crystal & space group & system & method & volume [Å³ per atom] & experiment \\
\hline
Mo$_3$Mn$_3$B$_4$ & Pm & - & PBE & 10.2 & - \\
TiTaNbRu$_3$ & Pmm2 & P = 8 GPa & r²SCAN & 14.9 & - \\
LiInTa$_2$N$_4$ & I$\bar{4}$m2 & - & PET-MAD-S 1.6 (machine-learned potential) & 10.6 & - \\
RuPdPt2Ge4 & Pm & - & PBEsol & 15.7 & - \\
InGaS3 & R32 & - & LDA & 19.6 & - \\
Al & Fm-3m & - & r²SCAN & 15.9 & volume 16.41 Å³/atom (diffraction) \\
Sn$_3$Si$_2$Ge$_5$ & R3m & [0001] axis strained uniaxially by +1.6% & GFN1-xTB (tight binding) & 26.2 & - \\
Ga$_3$PSb$_2$ & P3m1 & [11$\bar{2}$0] axis strained uniaxially by +2% & PET-OMAD-S (machine-learned potential) & 25.8 & - \\